Computed values

Measurements on ZnO (Fm-3m) find a bulk modulus of 191 GPa (powder, 300 K, X-ray P-V-T Birch-Murnaghan fit). GGA-PBEsol predicts that rock-salt ZnO (Fm-3m) has a bulk modulus K of 187 GPa.
rVV10 predicts that Ta<sub>3</sub>S<sub>2</sub> (I4/mmm, #139) has a bulk modulus K of 79 GPa.
PET-OMat-S (machine-learned potential) predicts that Y<sub>2</sub>VCu<sub>3</sub> (R-3m, #166) has a bulk modulus K of 76 GPa.
PET-MAD-S 1.6 (machine-learned potential) gives Ca2MgSi3 (R-3m) a bulk modulus K of 57 GPa.
GGA-PBEsol gives Ba2Mg2As2O (P63/mmc) a bulk modulus K of 52 GPa.
GGA-PBEsol gives WMo<sub>2</sub>Mn (F-43m, #216) a bulk modulus K of 290 GPa.
GGA-PBEsol gives ZnGa<sub>4</sub>As<sub>4</sub>S (R3m, #160) a bulk modulus K of 70 GPa.
GGA-PBEsol gives BiAlO<sub>2</sub>S (P4mm, #99) a bulk modulus K of 116 GPa.
SevenNet-l3i5 (machine-learned potential) gives Mn<sub>2</sub>Nb<sub>5</sub> (R-3m, #166) a bulk modulus K of 184 GPa.
HSE gives RbBeP (P-6m2, #187) a bulk modulus K of 46 GPa.
MACE-MPA-0 (machine-learned potential) predicts that ordered Cs<sub>0.5</sub>Rb<sub>0.5</sub>PbI<sub>3</sub> (Pmn2<sub>1</sub>, #31) has a bulk modulus K of 10 GPa.
GGA-PBEsol gives Pt<sub>4</sub>AgTi<sub>4</sub>Cu (Pmm2, #25) a bulk modulus K of 192 GPa.